1. CaLaCu2As2 (space group P-3m1): r²SCAN+SOC calculated energy gap 0.0 eV
2. LaAg2Al2 (space group I4/mmm), +3% uniaxial strain along [110]: rev-vdW-DF2 calculated energy gap 0.0 eV
3. InCu3O2 (space group R-3m), at 10 GPa: PBEsol calculated energy gap 0.0 eV
4. Na2LiH2At (space group I4/mmm): HSE06 calculated energy gap 3.9 eV
5. Ge5Si3 (space group Cm), +2% biaxial strain in the (010) plane: B3LYP+SOC (remark: doubtful: the k-points may have missed a band edge, or a crossing of bands) calculated energy gap 1.1 eV
6. Rh3YLa2C6 (space group C2, no. 5): r2SCAN calculated energy gap 0.0 eV
7. Cs6Te2SeS (space group P3, no. 143), using the Fr6Te2SeS cell parameters: DD-PBE0 calculated energy gap 3.5 eV
8. B4PAsSb2 (space group Pmm2, no. 25): mTASK calculated energy gap 0.4 eV
9. SrAgAs (space group P63/mmc): LDA calculated energy gap 0.0 eV
10. Al3Ru4Ti (space group P4/mmm, no. 123): HSE06 calculated energy gap 0.0 eV
11. AlGa2Ni2 (space group P-3m1, no. 164), biaxially strained by -0.5% in the (0001) plane: HSE06 calculated energy gap 0.0 eV
12. ordered Mg0.25Zn0.75O (space group R-3m, no. 166): HSE06 calculated energy gap 3.4 eV [experiment: Mg0.25Zn0.75O (alloy, wurtzite, P63mc): band gap = 3.8 eV (film, 300 K, optical absorption)]
13. orthorhombic SiS2, uniaxially strained by +3% along [100]: HSE06+D3 calculated energy gap 4.1 eV
14. ScTaP2 (space group R-3m), on the lattice of ScZrP2: HSE06 calculated energy gap 0.0 eV
15. rhombohedral BaTiO3 (space group R3m), at 8 GPa: LDA calculated energy gap 1.9 eV [experiment: BaTiO3 (perovskite, P4mm) at ambient pressure: band gap = 3.3 eV (approximate)]
16. TiHfMg2N4 (space group P2/m, no. 10), uniaxially strained by +1% along [001]: MN15-L calculated energy gap 1.2 eV